crystal  symmetry  system  functional  remark  result  expt.
Sc5LaO9  Cm  ε_[010] = -2.4%, uniaxial  DFT (r2SCAN)  -  mean atomic volume 11.9 A^3/atom  -
Pb2CaBr5Cl  Cm  -  r2SCAN+rVV10  -  mean atomic volume 32.3 A^3/atom  -
MoP  P-6m2  -  MS1  -  mean atomic volume 14.3 A^3/atom  volume = 14.35 Å³/atom (diffraction)
Al2NP  Pmc2_1  (010)-plane biaxial strain: -3%  DFT-PBEsol  -  wavenumber of the lowest-lying optical phonon at the Brillouin zone centre (negative if imaginary) 125.5 1/cm; Tr(κ_L)/3 at 300 K 50.34 W/(m·K); average lattice thermal conductivity of the isotopically pure crystal at 300 K 50.35 W/(m·K)  -
NaInSnF6  P312  -  DFT (r2SCAN)  -  wavenumber of the lowest-lying optical phonon at the Brillouin zone centre (negative if imaginary) 47.98 1/cm; mean clamped-ion dielectric constant 2.401; direction-averaged n(0) 1.549; birefringence Δn (n_e − n_o) 0.024  -
H2ScBr5  P1  -  r2SCAN+rVV10  doubtful: it includes the strain energy of another functional's geometry  enthalpy of formation -1.24 eV/atom  -
SrNiCuAl  R3m  -  SCAN  -  mean atomic volume 20.0 A^3/atom  -
InMo2C  P-6m2  -  DFT (r2SCAN)  -  basal-plane ρλ 9.585 10⁻¹⁶ Ω m²; ρλ along the c-axis 17.48 10⁻¹⁶ Ω m²  -
VMg3O4  P2/c  (100)-plane biaxial strain: -3.6%  DFT (r2SCAN)  -  largest atomic spin magnetic moment 2.205 μB; ⟨σ_∥⟩ (tension positive) -15.31 GPa  -
AgLaAs  P6_3/mmc  -  PET-MAD-S 1.6 (machine-learned potential)  -  arithmetic mean of the Voigt and Reuss shear moduli 26.94 GPa; E_VRH 71.50 GPa; single-crystal elastic constant C11 115.2 GPa; single-crystal elastic constant C12 64.72 GPa; single-crystal elastic constant C13 49.96 GPa; single-crystal elastic constant C33 78.89 GPa  -
TiSi3C4  Pmm2  -  hybrid DFT (HSE06)  -  calculated VBM–CBM gap 2.13 eV  -
Pb2Li2S3  C2/m  -  hybrid DFT (HSE06)  -  ρ 5.360 g cm⁻³; mean nearest-neighbor separation 2.495 Å; cell length a 13.44 Å; cell parameter along the b axis 4.160 Å; c lattice constant 6.595 Å; angle between the a and c axes of the conventional cell 118.2 degrees  -